Computed values

formula	space group	case	lab value	method	remark	result
GeSSe	-	sheet	-	MS2	doubtful	VBM depth below vacuum 5.88 eV
InGa₂AlO₆	R3	-	-	PBEsol+D3(BJ)	doubtful: it includes the strain energy of another functional's geometry	ΔE_f -2.16 eV/atom
Sn₅Ge₃O₈	Cm	under an applied pressure of 1 GPa	-	LDA	-	calculated band gap 1.24 eV
LaYAl2O6	R32	+1% biaxial strain in the (0001) plane	-	GGA-PBE	-	unit-cell parameter a 5.416 Å; unit-cell edge length c 12.94 Å; density 5.725 g cm⁻³; mean nearest-neighbour (NN) spacing 2.015 Å; shortest La nearest-neighbour distance 2.417 Å; largest La–ligand distance in the first coordination shell 2.417 Å
Au₂CuSn₃	C2/m	-1.2% (100) biaxial strain	-	r²SCAN	-	D(E) averaged from about 0.4 eV below to about 0.4 eV above E_F 0.348 states/eV per atom; energy relative to the unstrained structure 2.904 meV atom⁻¹; mean in-plane stress (negative in compression) -1.677 GPa
PtNi₃TiSi	P3m1	-	-	GGA-PBEsol	-	density 9.995 g cm⁻³; mean nearest-neighbour (NN) spacing 2.393 Å; unit-cell parameter a 4.107 Å; unit-cell edge length c 10.17 Å; average distance from the Ti site to its first coordination shell 2.541 Å
Cs2SnI6	Fm-3m	-	-	r²SCAN	doubtful	hole effective mass (harmonic mean over directions) 0.911 m_0
Mg₇La	P4/mmm	-2% (001) biaxial strain	-	GGA-PBEsol	-	energy relative to the unstrained structure 3.360 meV atom⁻¹; mean in-plane stress (negative in compression) -1.116 GPa
Ga₃Se₂S	-	2D form, in-plane ε_xx = ε_yy = +3%	-	PBE+D4	-	VBM depth below vacuum 5.82 eV
LuRhCo	Imma	+3% (001) biaxial strain	-	PW91	-	D(E) averaged from about 0.2 eV below to about 0.2 eV above E_F 1.127 states/eV per atom; DOS spin polarization near E_F -26.85 %; max. atomic spin moment m_s 1.195 Bohr magnetons
fcc Fe	Fm-3m	-	Fe (Im-3m): longitudinal speed of sound 5950 m/s (polycrystal, electrolytic), transverse speed of sound 3.26 km/s, Debye temperature 460 K (calorimetric, fit at T near theta/2)	PET-OMat-S (machine-learned potential)	not the ground state	polycrystalline longitudinal elastic wave velocity v_l 5.144 km/s; polycrystalline transverse sound velocity 3.325 km/s; Debye temperature derived from elastic moduli 498.8 K
GeCO₄	F4̄3m	-	-	LAK	-	effective mass of electrons 0.50 m_0
PbNb₂O₆	R3	+0.5% (0001) biaxial strain	unstrained PbNb2O6 (R3m): volume 13.62 Å³/atom (diffraction)	PET-OMAD-S (machine-learned potential)	-	V/N 13.7 Å³/atom
HfZrGe₂O₈	I4̄	ε_[001] = -4.5%, uniaxial	-	MACE-MPA-0 (machine-learned potential)	-	V/N 10.5 Å³/atom
Ga₂AlPAs₂	Imm2	ε_biax = +1% in the (001) plane, all other strains zero	-	RPBE	-	effective mass of electrons 0.06 m_0
ThHg2	P63/mmc	-3.6% biaxial strain in the (10-10) plane	-	MACE-MPA-0 (machine-learned potential)	-	energy relative to the unstrained structure 24.22 meV atom⁻¹; mean in-plane stress (negative in compression) -4.232 GPa
Zn₈Se₇Te	R3m	-	-	Stillinger-Weber (force field)	-	isotropic shear modulus μ (Hill approximation) 30.33 GPa; Young's modulus (Voigt–Reuss–Hill average) 79.71 GPa; elastic tensor component C11 129.1 GPa; elastic tensor component C12 57.55 GPa; elastic tensor component C13 43.95 GPa; elastic tensor component C33 101.5 GPa
ZnTiO3	R-3	on the lattice of CdTiO3	unstrained ZnTiO3 (R-3): band gap 3.06 eV	HSE	-	calculated lowest direct bandgap 4.768 eV
HfSn₃O₈	P4̄2m	under an applied pressure of 6 GPa	-	SCAN	-	hole effective mass (harmonic mean over directions) 1.275 m_0
Sr2SnTiO6	I4/m	-	-	GGA-PBEsol	-	unit-cell parameter a 5.585 Å; unit-cell edge length c 8.030 Å; density 5.806 g cm⁻³; mean nearest-neighbour (NN) spacing 2.092 Å; shortest Ti nearest-neighbour distance 1.953 Å; largest Ti–ligand distance in the first coordination shell 1.958 Å
RbMoRuAs₂	I4̄m2	ε_[110] = +0.8%, uniaxial	-	PET-OMAD-S (machine-learned potential)	-	V/N 22.6 Å³/atom
CuNi₂O₄	Fd3̄m	-	-	revTPSS	doubtful	D(E) averaged from about 0.4 eV below to about 0.4 eV above E_F 0.482 states/eV per atom; DOS spin polarization near E_F 83.00 %
SnSi₅C₄Ge₂	P3m1	ε_[11̄00] = -2.4%, uniaxial	-	LDA	-	D(E) averaged from about 0.4 eV below to about 0.4 eV above E_F 0.184 states/eV per atom
NbWS4	P-6m2	-	-	LDA	-	D(E) averaged from about 0.2 eV below to about 0.2 eV above E_F 0.430 states/eV per atom